Simulation summary

With rev-vdW-DF2, we obtain for rhombohedral Th2AsI2 (R-3m, #166) a calculated density of 7.85 g/cm3, an energy above the lowest-energy combination of other phases of -28 meV atom⁻¹ and a density of states at the Fermi level of 0.46 per eV per atom.

With the Boltzmann equation for a metal (on r2SCAN's electron-phonon coupling, with PBEsol's spin-orbit correction), we obtain for Sr2PtGa (R3m) a r2SCAN electron mean free path at 300 K, including any spin-orbit correction of 6.6 nm, a ρ_ph(300 K) from r2SCAN with any SOC correction of 27.42 μΩ-cm, a line resistivity at 8 nm linewidth and 300 K (square cross-section, r2SCAN with any spin-orbit coupling correction) of 39.0 μΩ-cm, a Drude relaxation time at 300 K (r2SCAN, with any spin-orbit correction) of 10.4 fs, a ρ_max/ρ_min over crystal directions of 1.67 and a ρ_el-ph (T = 300 K, lowest-resistivity direction) of 23.74 μΩ-cm.

Calculations on tetragonal Ta2Ru(001) surface (I4/mmm, #139) with DFT-PBEsol yield a workfunction of 3.83 eV.

Calculations on hcp palladium(10-10) surface with DFT-r2SCAN yield a specific surface energy of 1.56 J/m². As measured, Pd (fcc, Fm-3m) has a mean surface energy of 2.1 J/m².

Calculations on tetragonal Sr3GeO5 (I4cm, #108) with r2SCAN+rVV10 yield a net magnetization of 0.00 μB per atom.

Calculations on alpha-nickel molybdate (C2/m, #12) with r2SCAN+U (remark: the magnetic order is undecided) yield a maximum local magnetic moment of 1.69 Bohr magnetons, a spontaneous magnetization of 0.32 T and an energy gain of the FM state over the most stable alternative spin configuration of 0.0 meV per magnetic atom. When NiMoO4 (C2/m) is measured, the ordered moment is 1.62 μB (for Ni, 1.5 K, neutron powder diffraction).

With r2SCAN+rVV10, we obtain for the (010) surface of CdZn2Te3 (Cc) a VBM depth below vacuum of 5.42 eV.

Calculations on β-lead dioxide with DFT-r2SCAN yield a net magnetization of 0.00 μB per atom.